Computed values

formula & symmetry & system & method & remark & highest-frequency Γ mode without LO–TO splitting [cm^-1] & lab value \\
\hline
ordered Y2In0.5Al0.5 & P-6m2 & using the Sc4InAl cell parameters & r²SCAN & without LO-TO splitting & 319 & - \\
MgCu2GeTe4 & I-42m & - & r²SCAN & without LO-TO splitting & 264 & - \\
CaH4O2BrCl & Cm & - & MACE-MPA-0 (machine-learned potential) & doubtful; without LO-TO splitting & 3497 & - \\
2H-NbSe2 & P63/mmc & +4.5% biaxial strain in the (0001) plane & LDA & without LO-TO splitting & 267 & - \\
CuHf2B2 & Cmmm & - & PBEsol & without LO-TO splitting & 797 & - \\
LuBa2PO6 & Fm-3m & - & r²SCAN & without LO-TO splitting & 755 & - \\
AlGaIn2As3P & Cm & (001) in-plane biaxial strain of +1% & MACE-MPA-0+D3(BJ) (machine-learned potential) & without LO-TO splitting & 342 & - \\
RbNa2H3 & Immm & +0.75% uniaxial strain along [001] & PET-MAD-S 1.6 (machine-learned potential) & without LO-TO splitting & 888 & - \\
Al2InB2N5 & Imm2 & - & optPBE-vdW & without LO-TO splitting & 910 & - \\
MgNi2FeN & P4/mmm & - & SevenNet-l3i5 (machine-learned potential) & without LO-TO splitting & 571 & - \\
V2O & P-3m1 & - & PBEsol & without LO-TO splitting & 501 & - \\
Heusler GaMnCo2 & Fm-3m & +0.8% [110] uniaxial strain & HSE06 & doubtful; without LO-TO splitting & 255 & GaMnCo2 (Fm-3m): highest zone-centre phonon = 260 cm⁻¹ (film, room-temperature infrared reflectance and transmittance) \\
AlB3N3As & R3m & - & r²SCAN & without LO-TO splitting & 1165 & - \\
BaSrNI & P-6m2 & - & r²SCAN & without LO-TO splitting & 406 & - \\
Sc2C & P-3m1 & -0.5% biaxial strain in the (0001) plane & PBEsol & without LO-TO splitting & 484 & - \\
Hf4CB3 & Pm-3m & - & SevenNet-l3i5 (machine-learned potential) & without LO-TO splitting & 540 & - \\